Computed values

We ran r²SCAN+U+rVV10 on monoclinic V2OBr4 (C2/c, No. 15) and found that its volumetric mass density is 4.32 g/cm3 and its energy above the convex hull of competing phases is 173 meV/atom.

We ran r²SCAN on chalcopyrite NaPN2 and found that its compression modulus is 143 GPa.

When tetragonal Mg4Co2SiO8 (I4/mmm, No. 139) is calculated with r²SCAN+U, the volume is 10 Å3/atom.

We ran r²SCAN+rVV10 on YbLu2Te4 (C2/m) and found that its total magnetic moment per atom is 0.0 Bohr magnetons per atom.

As measured, InAs (F-43m) has a volume of 27.79 Å³/atom (diffraction). We ran GGA-PBE on tetragonal indium monoarsenide (I-4m2, No. 119) and found that its volume is 23 Å3/atom.

We ran r²SCAN+U on monoclinic MnV4O5 (C2/m, No. 12) and found that its volume is 10 Å3/atom.

We ran r²SCAN on Li2BaTiO4 (I-42m) and found that its volume is 13 Å3/atom.

When orthorhombic VAl (Cmmm, No. 65) is calculated with r²SCAN, the total magnetic moment per atom is 0.0 Bohr magnetons per atom.

We ran r²SCAN+rVV10 on triclinic BaBeSn2S6 (P1, No. 1) and found that its volume is 24 Å3/atom.

When La2CuCoO6 (R-3) is calculated with r²SCAN, the compression modulus is 183 GPa.

We ran r²SCAN+U on monoclinic Sc3V2F15 (P2/m, No. 10) and found that its calculated lowest direct bandgap is 1.90 eV.

Experimentally, Pb3(AsO4)2 (phase not stated) has a density of 7.8 g/cm³. We ran r²SCAN on monoclinic lead orthoarsenate (C2, No. 5) and found that its volumetric mass density is 7.45 g/cm3, its energy above the convex hull of competing phases is -65 meV/atom and its atomization energy per atom is 4.29 eV atom⁻¹.